Computed values

## Mn$_4$Pd$_3$Ni (space group P4/mmm)
PBEsol results
calculated band gap: 0.00 eV

## magnesium germanium nitride (space group R$\bar{3}$m), biaxially strained by -1% in the (10$\bar{1}$0) plane
r2SCANh results
calculated band gap: 3.81 eV
measured: MgGeN2 (Pna21): band gap = 4.28 eV (film, optical transmittance)

## ScLiGa$_2$ (space group R$\bar{3}$m)
PBEsol results
calculated band gap: 0.00 eV

## cubic Ba2LaPdO6 (space group #225)
HSE06 results
calculated band gap: 0.00 eV

## Na$_3$In$_2$GaO$_6$ (space group P$\bar{3}$1m), uniaxial strain ε = +2% along [0001]
DD-PBE0 results
calculated band gap: 4.71 eV

## beta-Ti$_3$Au
AM05 results
calculated band gap: 0.00 eV
measured: band gap = 0 eV (A15, a metal, no gap)

## CaRh2C2 (space group Fddd)
HSE06 results
calculated band gap: 0.00 eV

## Ca2Mg4Te3S3 (space group C2/m)
GAM results
calculated band gap: 1.30 eV